Computed values

Compound & Space group & System & measured & Method & Remark & Result \\
\hline
VSnS3Te & P3m1, #156 & - & - & r2SCAN+D3(BJ) & - & lattice constant a 3.584 Å; lattice constant c 12.29 Å \\
ordered Cd0.5Hg0.5Se & I-42d, #122 & - & - & r²SCAN & - & lattice constant a 6.158 Å; lattice constant c 12.32 Å \\
Na2CdTiO4 & I-4, #82 & Pb(Na) (site 2 of 2), 25% Pb doping & - & r²SCAN & - & lattice constant a 5.228 Å; lattice constant c 9.285 Å; mean distance from the doped site to its 4 nearest neighbours 2.487 Å; change in volume per atom 5.904 % \\
Ru2Co5Cu5 & P3m1, #156 & - & - & r²SCAN & - & lattice constant a 2.559 Å; lattice constant c 24.75 Å \\
K4AuCuAs2 & C2/m, #12 & - & - & r²SCAN & - & lattice constant a 7.638 Å; lattice constant b 9.982 Å; lattice constant c 5.963 Å \\
Mg2PdAu6 & C2/m, #12 & - & - & r²SCAN & - & lattice constant a 12.45 Å; lattice constant b 3.955 Å; lattice constant c 6.565 Å \\
HfSeTe & P2/m, #10 & - & - & r2SCAN+D3(BJ) & - & lattice constant a 6.661 Å; lattice constant b 3.846 Å; lattice constant c 6.589 Å; density 7.585 g/cm³; mean distance to the nearest neighbour 2.736 Å; mean distance from Se to its 3 nearest neighbours 2.672 Å \\
ordered In0.2Al0.8P0.2As0.8 & Cm, #8 & - & - & HSE & - & lattice constant a 13.41 Å; lattice constant b 4.041 Å; lattice constant c 9.922 Å; density 3.928 g/cm³; mean distance to the nearest neighbour 2.442 Å; β of the conventional cell 119.5 ° \\
CaBiO2I & Cmcm, #63 & - & - & GGA-PBEsol & - & lattice constant a 5.707 Å; lattice constant b 13.06 Å; lattice constant c 5.644 Å; density 6.441 g/cm³; mean distance to the nearest neighbour 2.506 Å; mean distance from I to its 22 nearest neighbours 3.824 Å \\
Ti2PdCu2 & P4/nmm, #129 & - & - & r²SCAN & - & lattice constant a 3.187 Å; lattice constant c 13.97 Å; density 7.711 g/cm³; mean distance to the nearest neighbour 2.607 Å; shortest distance between two atoms 2.552 Å \\
SrCa2Zn2Ga7 & R-3m & - & - & GGA-PBEsol & - & lattice constant a 5.597 Å; mean distance from Zn to its 6 nearest neighbours 2.667 Å; mean distance from Ga to its 6 nearest neighbours 2.730 Å \\
Hf2GaC & R3m, #160 & - & - & r²SCAN & - & lattice constant a 3.265 Å; lattice constant c 21.14 Å \\
cubic perovskite barium stannate & - & Zn(Sn), site fraction 1/8 & - & r²SCAN & - & lattice constant a 4.133 Å; mean distance from the doped site to its 6 nearest neighbours 2.103 Å; change in volume per atom 0.149 % \\
CrCdO6I & P312, #149 & - & - & HSE & not the ground state & lattice constant a 5.095 Å; lattice constant c 4.865 Å; density 5.880 g/cm³; mean distance to the nearest neighbour 1.937 Å; shortest distance between two atoms 1.875 Å \\
Rb2InBiCl6 & R3, #146 & - & - & HSE & - & lattice constant a 7.925 Å; lattice constant c 20.05 Å; density 3.232 g/cm³; mean distance to the nearest neighbour 2.882 Å; mean distance from Cl to its nearest neighbour 2.724 Å \\
BaZnSi & P63/mmc & - & a = 4.387, c = 9.683 Å (diffraction) & r²SCAN & - & lattice constant a 4.350 Å; lattice constant c 9.847 Å; density 4.751 g/cm³; mean distance to the nearest neighbour 2.846 Å; shortest distance between two atoms 2.511 Å \\
BaZn2AlSn & I4mm, #107 & Ga(Al), site fraction 1/5 & - & r²SCAN & - & lattice constant a 4.633 Å; lattice constant c 11.20 Å; mean distance from the doped site to its 5 nearest neighbours 2.659 Å; change in volume per atom -0.292 % \\
SrLaTi2O6 & Pmn21, #31 & H(O) (site 3 of 4), site fraction 1/24 & - & r²SCAN & - & lattice constant a 7.855 Å; lattice constant b 5.540 Å; lattice constant c 5.555 Å; mean distance from the doped site to its 2 nearest neighbours 2.028 Å; change in volume per atom 0.220 % \\
Ti3MoNi4Si4 & Pm, #6 & - & - & r²SCAN & - & lattice constant a 6.104 Å; lattice constant b 3.624 Å; lattice constant c 6.965 Å \\
Cd2HgSe2Te & Cm, #8 & - & - & r²SCAN & - & lattice constant a 14.74 Å; lattice constant b 4.456 Å; lattice constant c 6.267 Å \\
Mg2GaSbN4 & Pmn21 & Pb substituting for Ga, 1 in 4 & - & r²SCAN & - & lattice constant a 6.686 Å; lattice constant b 5.903 Å; lattice constant c 5.405 Å; mean distance from the doped site to its 4 nearest neighbours 2.266 Å; change in volume per atom 3.886 % \\
MnAsS4 & - & sheet & - & r²SCAN & - & lattice constant a 3.401 Å; lattice constant b 5.952 Å; height between the outermost atoms 2.720 Å \\
Fe5Al8 & I-43m, #217 & Ni(Fe) (12-fold site), site fraction 1/10 & - & r²SCAN & - & lattice constant a 8.773 Å; mean distance from the doped site to its 12 nearest neighbours 2.606 Å; change in volume per atom -0.108 % \\
Ca3NSb & P63/mmc & Si substituting for Sb, 1 in 6 & - & r²SCAN & - & lattice constant a 6.839 Å; lattice constant c 5.886 Å; mean distance from the doped site to its 12 nearest neighbours 3.480 Å; change in volume per atom -1.719 % \\
Gd3InO6 & R-3, #148 & Pb(In) (site 2 of 2), site fraction 1/4 & - & GGA-PBEsol & - & lattice constant a 9.684 Å; lattice constant c 11.11 Å; mean distance from the doped site to its 6 nearest neighbours 2.356 Å; change in volume per atom 1.457 % \\
YSc2AlN4 & Cmmm, #65 & - & - & r²SCAN & - & lattice constant a 6.333 Å; lattice constant b 9.070 Å; lattice constant c 3.180 Å \\
tetragonal InTe & I4/mcm & - & a = 8.444, c = 7.136 Å (B37) & r²SCAN & - & lattice constant a 8.590 Å; lattice constant c 7.203 Å \\
NaBiZr2O6 & R3, #146 & N(O) (4-fold site), site fraction 1/18 & - & HSE & - & lattice constant a 5.744 Å; lattice constant c 14.44 Å; mean distance from the doped site to its 4 nearest neighbours 2.350 Å; change in volume per atom 0.977 % \\
Mg3Y3Ir2Zn & P31m, #157 & Zr(Y), site fraction 1/9 & - & r²SCAN & - & lattice constant a 7.358 Å; lattice constant c 3.988 Å; mean distance from the doped site to its 11 nearest neighbours 3.082 Å; change in volume per atom -1.262 % \\
ordered GaP0.5As0.25Sb0.25 & P2221, #17 & Sn(As), site fraction 1/4 & - & r²SCAN & - & lattice constant a 5.732 Å; lattice constant b 11.43 Å; lattice constant c 5.670 Å; mean distance from the doped site to its 4 nearest neighbours 2.560 Å; change in volume per atom 1.610 % \\
ScIn4GaN6 & P3, #143 & - & - & HSE & - & lattice constant a 6.021 Å; lattice constant c 5.549 Å \\
Mn2FeMoO6 & R3, #146 & Cl(O) (site 1 of 2), site fraction 1/24 & - & GGA-PBEsol & doubtful & lattice constant a 5.051 Å; lattice constant c 14.27 Å; mean distance from the doped site to its 4 nearest neighbours 2.363 Å; change in volume per atom 4.235 % \\